First-principles data

Task: estimate the hybrid DFT (HSE06) result for the scandium tungsten boride ScW$_2$B$_4$ (Immm).
Answer: density of states within about 0.2 eV of the Fermi level 0.150 states/eV per atom

Task: estimate the WC result for Hf$_2$BTe (R$\bar{3}$m).
Answer: density of states within about 0.2 eV of the Fermi level 0.423 states/eV per atom and mean Fermi velocity 5.145 10⁵ m/s

Task: estimate the SevenNet-0 (machine-learned potential) result for antiperovskite Co$_4$N (+1.5% biaxial strain in the (111) plane).
Answer: lowest optical phonon at the zone centre (negative if imaginary) 94.30 cm⁻¹

Q: What does SCAN+rVV10 give for tetragonal YSi$_2$ (+3% biaxial strain in the (110) plane, other dimensions held)?
A: The density of states within about 0.2 eV of the Fermi level is 0.358 states/eV per atom, the energy relative to the unstrained cell is 18.97 meV/atom and the mean in-plane stress, positive in tension is 5.551 GPa.

Task: estimate the hybrid DFT (HSE06) result for Na$_2$ZnSiS$_2$Se$_2$ (Fmm2).
Answer: lowest optical phonon at the zone centre (negative if imaginary) 67.79 cm⁻¹

Q: What does PET-MAD-S 1.6 (machine-learned potential) give for Mg6S5Se (C2/m) (remark: without LO-TO splitting)?
A: The highest zone-center phonon is 361 cm⁻¹.

Task: estimate the DFT (r2SCAN) result for Ra2LaSbO6 (R-3).
Answer: mean electronic relative permittivity 4.066, long-wavelength refractive index (mean over directions) 2.017 and birefringence (extraordinary less ordinary index) -0.003

In the lab, AgGaS2 (I-42d) shows a band gap of 2.62 eV (298 K).
Task: estimate the PBE0 result for chalcopyrite AgGaS$_2$.
Answer: calculated band gap 2.92 eV

Q: What does SG4 give for CsCl-type CoGa (at 6 GPa)?
A: The density of states within about 0.2 eV of the Fermi level is 0.672 states/eV per atom and the mean Fermi velocity is 2.717 10⁵ m/s.

Q: What does hybrid DFT (HSE06) give for BaZrPt (P4/nmm)?
A: The bulk modulus is 48 GPa.

Q: What does PET-OMat-S (machine-learned potential) give for Ti$_4$SiC$_2$S (P$\bar{6}$m2) (remark: without LO-TO splitting)?
A: The highest zone-center phonon is 610 cm⁻¹.

Q: What does DFT-PBEsol give for the tin arsenide Sn$_3$As$_4$ (P$\bar{4}$3m)?
A: The volume is 27.0 Å³ per atom.

Task: estimate the DFT-PBEsol result for GeHfO$_4$ (Cmmm).
Answer: lowest optical phonon at the zone centre (negative if imaginary) 127.8 cm⁻¹, mean electronic relative permittivity 4.686 and long-wavelength refractive index (mean over directions) 2.165

Q: What does DFT-PBEsol give for CaAuCd3 (I4mm)?
A: The formation energy is -0.34 eV per atom.

Task: estimate the DFT (r2SCAN) result for Nb5Cu (P4/mmm).
Answer: resistivity times mean free path, ρλ (along c) 11.84 10⁻¹⁶ Ω m²

Q: What does DFT-PBEsol give for ZrNb$_3$C$_2$N$_2$ (P4/mmm)?
A: The elastic constant C33 is 711.5 GPa, the elastic constant C44 is 151.7 GPa, the Poisson's ratio (Hill average) is 0.240, the longitudinal speed of sound in a polycrystal is 8.449 km/s, the transverse speed of sound in a polycrystal is 4.944 km/s and the elastic Debye temperature is 731.4 K.

Q: What does DFT-PBEsol give for CdZn$_4$SeTe$_4$ (R3m)?
A: The hole mass (harmonic mean over directions) is 0.192 m_e, the shear modulus (Hill average) is 21.54 GPa, the Young's modulus (Hill average) is 56.44 GPa, the elastic constant C11 is 81.39 GPa and the elastic constant C12 is 33.67 GPa.

Task: estimate the PET-MAD-S 1.6 (machine-learned potential) result for HfZrTiN3 (P-6m2).
Answer: bulk modulus 242 GPa

Q: What does hybrid DFT (HSE06) give for MgRh$_2$In intermetallic (Fm$\bar{3}$m)?
A: The lowest optical phonon at the zone centre (negative if imaginary) is 175.5 cm⁻¹.

Q: What does hybrid DFT (HSE06) give for HfTiAg$_2$ intermetallic (P4mm)?
A: The calculated band gap is 0.00 eV.

Task: estimate the DFT-PBEsol result for Sr$_2$EuCaMg$_2$ intermetallic (I4/mmm) (remark: not the ground state).
Answer: density of states within about 0.4 eV of the Fermi level 1.800 states/eV per atom, spin polarisation near the Fermi level 46.25 %, shear modulus (Hill average) 11.50 GPa, Young's modulus (Hill average) 28.70 GPa, elastic constant C11 38.33 GPa and elastic constant C12 3.71 GPa

Task: estimate the PET-OMAD-S (machine-learned potential) result for the rubidium iridium sulfide RbIrS$_2$ (R$\bar{3}$m) (remark: without LO-TO splitting).
Answer: highest zone-center phonon 342 cm⁻¹

In the lab, PdSi (Pnma) shows a volume of 14.51 Å³/atom (diffraction).
Q: What does DFT-PBEsol give for the palladium silicide PdSi (P4/nmm)?
A: The volume is 14.0 Å³ per atom.

Q: What does DFT-PBEsol give for orthorhombic Zn6SeSTe4 (I222) (ε_biax = -2.4% in the (010) plane)?
A: The volume is 22.3 Å³ per atom.

Task: estimate the DFT (r2SCAN) result for WPdPt intermetallic (Cmcm) (+3.6% biaxial strain in the (100) plane, other dimensions held).
Answer: lowest optical phonon at the zone centre (negative if imaginary) 67.47 cm⁻¹

Task: estimate the DFT (r2SCAN) result for SrPd$_2$Sn$_2$ intermetallic (I4/mmm).
Answer: resistivity times mean free path, ρλ (along c) 13.59 10⁻¹⁶ Ω m²

Task: estimate the vdW-DF-C09 result for Zr$_2$In intermetallic (P6$_3$/mmc).
Answer: volume 21.8 Å³ per atom

Q: What does DFT-PBEsol give for MgHg$_4$S$_3$Te$_2$ (R3m)?
A: The lowest optical phonon at the zone centre (negative if imaginary) is 15.32 cm⁻¹.

Task: estimate the DFT (r2SCAN) result for HfV2Ga4 (I4/mmm).
Answer: lowest optical phonon at the zone centre (negative if imaginary) 102.8 cm⁻¹

Task: estimate the mTASK result for TiRuPtAl intermetallic (F$\bar{4}$3m).
Answer: density of states within about 0.2 eV of the Fermi level 0.781 states/eV per atom and mean Fermi velocity 3.046 10⁵ m/s

Q: What does DFT (r2SCAN) give for the strontium iridium aluminum silicide Sr$_2$Ir$_2$AlSi (P4mm) (-3% biaxial strain in the (001) plane)?
A: The strain normal to the (001) plane is 7.795 %.

Q: What does HISS give for RhAu intermetallic (I4$_1$/amd) (on the lattice of RhPt)?
A: The calculated band gap is 0.00 eV.